Computed values

NbMoN2 (P63/mmc) by MACE-MPA-0 (machine-learned potential) => cell volume per atom 10.4 Å^3/atom
RuCoCu4Al6 (P2/m), P = 1.5 GPa by MACE-MPA-0 (machine-learned potential) => cell volume per atom 13.6 Å^3/atom
In3AsSb2 (I-4m2), biaxially strained by +2.25% in the (001) plane by PBE => cell volume per atom 35.3 Å^3/atom
Sn2C (P-3m1) by PBE => cell volume per atom 23.2 Å^3/atom
Cu3Al5 (Pmm2), -0.75% [001] uniaxial strain by PBE => cell volume per atom 14.4 Å^3/atom
ZnCd3S4 (P-43m) by Stillinger-Weber (force field) => cell volume per atom 23.5 Å^3/atom
TiNbCrN3 (P3m1) by revTPSS => cell volume per atom 9.7 Å^3/atom
zinc-blende AlAs (F-43m), -1% biaxial strain in the (001) plane by PBEsol => cell volume per atom 23.2 Å^3/atom; vs measured: unstrained AlAs (F-43m): volume 22.67 Å³/atom (diffraction)
Al (Fm-3m), at 16 GPa by SevenNet-l3i5 (machine-learned potential) => cell volume per atom 14.3 Å^3/atom; vs measured: Al (Fm-3m) at ambient pressure: volume 16.41 Å³/atom (diffraction)
Na3BiSe3 (P213) by LDA => cell volume per atom 23.8 Å^3/atom
SbNbF8 (C2/m) by PBE+D3(BJ) => cell volume per atom 14.8 Å^3/atom
AlB2-type NbB2 (P6/mmm), -1% [0001] uniaxial strain by PBEsol => cell volume per atom 9.1 Å^3/atom
ordered Cd0.5Zn0.5Se (P3m1) by r2SCAN+D4 => cell volume per atom 25.5 Å^3/atom
ordered In0.5Al0.5Sb (R3m) by PET-MAD-S 1.6 (machine-learned potential) => cell volume per atom 32.1 Å^3/atom
ordered Zr0.75Ti0.25O2 (I-42m) by PBEsol => cell volume per atom 10.9 Å^3/atom
LaPtSn (P-62m) by PBE => cell volume per atom 24.2 Å^3/atom; vs measured: LaPtSn (Pnma): volume 23.63 Å³/atom (diffraction)
ordered Ge0.5Si0.5O2 (P321), biaxially strained by -1% in the (0001) plane by rigid-ion Morse (force field) => cell volume per atom 17.9 Å^3/atom
AlGa5P6 (Cm), biaxially strained by -1% in the (100) plane by PBE => cell volume per atom 20.5 Å^3/atom
TiSiC2 (P3m1), biaxially strained by -1.5% in the (0001) plane by PBEsol => cell volume per atom 11.3 Å^3/atom
YAuCu4 (F-43m), +4.5% biaxial strain in the (001) plane by PBE => cell volume per atom 15.9 Å^3/atom
BaMnGe (P4/nmm) by MACE-MPA-0 (machine-learned potential) (remark: doubtful: it relaxed to a cell whose proportions differ from the given one's by over 8%) => cell volume per atom 29.8 Å^3/atom; vs measured: volume 26.73 Å³/atom (diffraction)
LiLaCdP2 (Pmmm) by PBE => cell volume per atom 20.3 Å^3/atom
HfGeO4 (P4/nbm) by r²SCAN (remark: doubtful) => cell volume per atom 10.1 Å^3/atom; vs measured: HfGeO4 (I41/a): volume 10.34 Å³/atom (diffraction)
YBiCr2O6 (R3), biaxially strained by +1.2% in the (0001) plane by PBE => cell volume per atom 12.8 Å^3/atom